Compound & Symmetry & System & Theory & Remark & Calculated band gap E$_{g}$ [eV] & experimental value \\
\hline
tetragonal PbTiO$_{3}$ & - & - & r2SCAN meta-GGA & - & 2.1 & - \\
trigonal Ge$_{2}$SnC$_{3}$ & P3m1 & - & DFT (PBEsol) & - & 0.0 & - \\
SnSSe & P3m1 & P3m1 order with 10% unlike pairs & LDA (VWN) & - & 0.4 & SnSSe (alloy, P-3m1): band gap = 1.59 eV (nanostructure, diffuse reflectance) \\
orthorhombic GeSi$_{3}$O$_{8}$ & Pmmm & -0.5% strain applied along the [001] axis & DFT (PBE) & - & 4.0 & - \\
cubic MgAl$_{2}$S$_{4}$ & Fd-3m & - & HSE06@PBE & - & 3.5 & MgAl2S4 (Pnma): band gap = 4.33 eV (single crystal, 13 K, optical absorption) \\
Na2FBr & Pmmn & - & PBE0 & - & 5.2 & - \\
delafossite AgInO$_{2}$ & R-3m & - & r2SCAN meta-GGA & - & 0.7 & band gap = 2.05 eV (3-layer polytype, powder, diffuse reflectance) \\
trigonal CoAg$_{2}$ & P-3m1 & - & TPSS & not the ground state & 0.0 & - \\
ScYN2 & R-3m & - & LAK & - & 0.6 & - \\
tetragonal SrSi$_{2}$ & - & (110) biaxial strain, ε = -3% & DFT (PBE) & - & 0.0 & unstrained SrSi2 (P4132): band gap = 0.04 eV (infrared optical conductivity) \\
MoSSe & P-6m2 & +3% uniaxial strain along [11-20] & HSE06@PBE & - & 1.0 & MoSSe (P3m1): optical gap = 1.78 eV (film, 1 layer, 0 K, photoluminescence of the neutral exciton) \\
trigonal Mn2AsBr & P3m1, trigonal & at 4 GPa & HSE06 hybrid DFT & - & 0.0 & - \\
LaSi2NbO8 & I-4m2 & +0.8% biaxial strain in the (100) plane & HSE06@PBE & - & 4.2 & - \\
NaLiFe2F6 & Amm2 & -1% uniaxial strain along [100] & DFT (PBEsol) & - & 0.0 & - \\
monoclinic CO$_{2}$ & C2 & - & HSE06@PBE & - & 10.1 & - \\
rhombohedral Zr$_{3}$Si$_{3}$N$_{8}$ & R3 & - & HSE06@PBE & - & 3.8 & - \\
tetragonal MgF$_{2}$ & - & (001) biaxial strain, ε = +0.5% & DFT (PBEsol) & - & 6.9 & unstrained MgF2 (P42/mnm): band gap = 12.2 eV \\
hexagonal ThAu$_{2}$ & P6/mmm & - & r2SCAN meta-GGA & - & 0.0 & - \\
Hg4ZnS2Se3 & Imm2 & - & DFT (PBEsol) & - & 0.0 & - \\
trigonal VMoN$_{2}$ & P-3m1 & - & rSCAN & - & 0.0 & - \\
YF3 & P-3m1 & at 12 GPa & PBE+SOC & - & 7.8 & - \\
hexagonal YRuB & P-62m & same cell size and shape as ScRuB & r2SCAN meta-GGA & - & 0.0 & - \\
rhombohedral SiGe$_{9}$ & R3m & - & HSE06 hybrid DFT & doubtful: the step to a band edge, which was taken from another method's bands, may not hold here & 0.9 & - \\
Zr2HfNb2N5 & R3m & - & r²SCAN+rVV10 & - & 0.0 & - \\